{"formula": "Mg2Zn4S3Se3", "sg": "Cm", "xc": "HSE06 hybrid DFT", "calculated widest gap near the Fermi level [eV]": 2.984, "calculated gap between filled and empty levels [eV]": 2.984}
{"formula": "GeSi11", "sg": "R3", "xc": "GW (G0W0 from r2SCAN)", "calculated widest gap near the Fermi level [eV]": 0.907, "calculated gap between filled and empty levels [eV]": 0.907}
{"formula": "LiCoC4O4", "sg": "P-43m", "case": "point defect Ir_Co, sublattice concentration 1/4", "xc": "DD-RSH-CAM", "calculated widest gap near the Fermi level [eV]": 7.095, "calculated gap between filled and empty levels [eV]": 7.095}
{"formula": "AgBC4N4", "sg": "P-43m", "case": "point defect Zn_Ag, doped with 25% zinc", "xc": "v2-sregTM", "calculated widest gap near the Fermi level [eV]": 3.902, "calculated gap between filled and empty levels [eV]": 0.000}
{"formula": "Cu2ZnGeS3Te", "sg": "Cm", "case": "point defect Mn_Cu, sublattice concentration 1/8", "xc": "r2SCAN+rVV10", "remark": "doubtful: the moment doesn't fit the electron count, so bands are partly filled on this k-mesh", "calculated widest gap near the Fermi level [eV]": 0.216, "calculated gap between filled and empty levels [eV]": 0.000}
{"formula": "sillimanite (Al2SiO5)", "sg": "Pnma", "case": "point defect Fe_Si, sublattice concentration 1/4", "experiment": "undoped Al2SiO5 (Pnma): band gap 9.1 eV (single crystal, XPS valence edge plus core-level electron energy loss onset)", "xc": "r2SCAN meta-GGA", "remark": "doubtful", "calculated widest gap near the Fermi level [eV]": 2.107}
{"formula": "chalcopyrite AgAlSe2", "case": "point defect P_Se, sublattice concentration 1/16", "experiment": "undoped AgAlSe2 (I-42d): band gap 2.7 eV (powder, diffuse reflectance)", "xc": "HSE06 hybrid DFT", "calculated widest gap near the Fermi level [eV]": 1.291, "calculated gap between filled and empty levels [eV]": 0.943, "net spin moment of the cell [μB]": 1, "largest spin moment on one atom [μB]": 0.342}
{"formula": "Sc2GeSe4", "sg": "R3m", "xc": "HSE12", "calculated widest gap near the Fermi level [eV]": 0.577, "calculated gap between filled and empty levels [eV]": 0.577}